First-principles data

At the hybrid DFT (HSE06) level, Mg2Ga (0001) (P63/mmc, hexagonal) (21.6 Å film) shows an electron work function of 3.77 eV.
At the hybrid DFT (HSE06) level, Ba3SnTe4 (Pmm2, orthorhombic) shows a calculated VBM–CBM gap of 1.50 eV.
At the hybrid DFT (HSE06) level, the (100) surface of Mn2Fe3Ni2 (C2/m) (9.9 Å film) (remark: not the ground state) shows a calculated VBM–CBM gap of 0.00 eV.
According to SevenNet-l3i5 (machine-learned potential), InGaAlP3 (1 1 0) (Cmc21, orthorhombic) (11.6 Å film) has a specific surface energy of 0.64 J/m^2.
According to DFT (PBEsol), LuFe2Si2 (1 0 0) (I4/mmm, tetragonal) (3.9 Å film) has a specific surface energy of 2.39 J/m^2.
At the DFT (PBEsol) level, a substitutional Cr impurity at the Ge site (Cr_Ge) in hafnium germanate (HfGeO4) (I41/a, tetragonal) (1 in 4) (remark: doubtful) shows a calculated maximum bandgap in the neighbourhood of the Fermi energy of 1.120 eV.
At the vdW-DF3-opt2 level, the (11-20) surface of Sc4Ir3Ag (R-3m) (11.4 Å film) shows a density of states N(E) averaged over approximately E_F ± 0.2 eV of 0.561 states/eV per atom.
At the BEEF-vdW level, uranium diarsenide (UAs2) (P4/nmm, tetragonal) shows a calculated VBM–CBM gap of 0.00 eV. Measurements on it find a band gap of 0 eV (a metal, no gap).
At the r2SCAN+SOC level, RuPd5GeSi2 (1 1 0) (Amm2, orthorhombic) (5.2 Å film) shows an electron work function of 4.55 eV.
At the HSE06+D3(BJ) level, the neutral S vacancy (V_S) (site 4 of 4) in Pt2S2SeTe (P3m1, trigonal) (36-atom cell, from the pure elements) (remark: doubtful: it includes the strain energy of another functional's geometry) shows a formation energy E_f of 1.76 eV.
At the M06-SX level, Cd4HgS2Se3 (Cm, monoclinic) shows a calculated VBM–CBM gap of 1.41 eV.
At the DFT (r2SCAN) level, the neutral Pd vacancy (V_Pd) in CaYRhPd (F-43m, cubic) (32-atom cell, from the pure elements) shows a formation energy E_f of 1.40 eV.
According to DFT (PBEsol), SrW2O6 (C2/m) has a Voigt–Reuss–Hill shear modulus of 48.40 GPa, a VRH Young's modulus of 126.6 GPa, a polycrystalline Poisson's ratio ν (Hill average) of 0.308, a polycrystalline P-wave velocity of 4.875 km s⁻¹ and a shear sound speed (polycrystalline) of 2.568 km s⁻¹.
According to hybrid DFT (HSE06), YIr3AlB (P63/mmc, hexagonal) has a density of states N(E) averaged over approximately E_F ± 0.4 eV of 0.341 states/eV per atom, a Voigt–Reuss–Hill shear modulus of 105.4 GPa, a VRH Young's modulus of 272.6 GPa, a highest zone-center phonon frequency of the computed cell of 566.9 cm⁻¹, a polycrystalline Poisson's ratio ν (Hill average) of 0.293 and a polycrystalline P-wave velocity of 5.285 km s⁻¹.
According to DFT (r2SCAN), HfPtCuIn (F-43m) has a formation enthalpy of -0.62 eV atom⁻¹.
According to HISS, Ta16Nb4C15S (Cm, monoclinic) has a density of states N(E) averaged over approximately E_F ± 0.4 eV of 0.267 states/eV per atom.
According to DFT (PBEsol), the (11-20) surface of SrGeF6 (R-3m) (3.6 Å film) has a specific surface energy of 0.21 J/m^2.
According to DFT (r2SCAN), Pt3AgAuCu2 (P1) has a density of states N(E) averaged over approximately E_F ± 0.4 eV of 0.565 states/eV per atom and a formation energy referenced to the C2/m phases of Pt3Ag2Cu2 and Pt3Au2Cu2 of -3.393 meV atom⁻¹.
According to DFT (PBEsol), As substituting for O (site 3 of 3) in Li3ScB2O6 (P21/c) (1 in 24) has a total spin magnetic moment of the cell of 1 μ_B and a highest spin magnetic moment among all atomic sites of 0.234 μ_B.
According to DFT (r2SCAN), Sc2Ni2Si (Immm, orthorhombic) has a density of states N(E) averaged over approximately E_F ± 0.2 eV of 0.730 states/eV per atom.
According to hybrid DFT (HSE06), a substitutional Y impurity at the Zr site (Y_Zr) in HfZrCu2Sn4 (P4mm, tetragonal) (1 in 4) has a substitutional energy of -0.45 eV.
According to hybrid DFT (HSE06), a neutral Bi self-interstitial (Bi_i) in Sr4Bi2O (P21/m, monoclinic) (28-atom cell, from the pure elements) has a formation energy E_f of 0.74 eV.
At the DFT-LDA level, a substitutional S impurity at the O site (S_O) (site 2 of 3) in huntite (CaMg3C4O12) (1 in 24) (remark: doubtful: it includes the strain energy of another functional's geometry) shows a substitutional energy of 4.71 eV.
At the HSEsol level, Zr2AlN MAX phase shows a calculated VBM–CBM gap of 0.00 eV.
At the r2SCAN+D3(BJ) level, a substitutional As impurity at the S site (As_S) (site 1 of 4) in SnPtS4 (P-3m1, trigonal) (1 in 24) shows a unit cell dimension a of 3.622 Å, a lattice constant c of 21.40 Å, a doped-site bond distance d_avg, averaged over the 3 nearest neighbours of 2.654 Å and a volume change per atom of -1.978 %.
At the r2SCAN+D3(BJ) level, CuSbSe (Pnma, orthorhombic) shows an atomic volume of 24.3 Å3/atom.
According to DFT-LDA, neutral Cu at an interstitial site (Cu_i) in Si2GeSn (P1, triclinic) (32-atom cell, from the pure elements) (remark: doubtful: it includes the strain energy of another functional's geometry) has a formation energy E_f of 1.12 eV.
At the DFT (r2SCAN) level, the neutral Ni vacancy (V_Ni) (site 1 of 3) in Pt6PdNi8 (C2/m, monoclinic) (30-atom cell, from the pure elements) shows a formation energy E_f of 1.25 eV.
According to hybrid DFT (HSE06), neutral O at an interstitial site (O_i) in In5As2Sb3 (Cm, monoclinic) (30-atom cell) has a calculated HOMO-LUMO energy gap ΔE_HL of 0.198 eV.
At the WC level, a substitutional Cl impurity at the Ge site (Cl_Ge) in FeSi-type RuGe (25% Cl) (remark: doubtful: a missing or small moment may come from starting with too little spin, or none) shows a total spin magnetic moment of the cell of 0.001 μ_B and a highest spin magnetic moment among all atomic sites of 0.000 μ_B.
According to DFT (PBEsol), the (100) surface of CoNi4Cu5 (C2/m) (12.4 Å film) has a density of states N(E) averaged over approximately E_F ± 0.2 eV of 1.041 states/eV per atom, a DOS spin polarization near E_F of -62.57 % and a highest spin magnetic moment among all atomic sites of 1.723 μ_B.
According to r2SCAN+SOC, ZrPd6Sb (P4/mmm, tetragonal) has a density of states N(E) averaged over approximately E_F ± 0.4 eV of 0.415 states/eV per atom.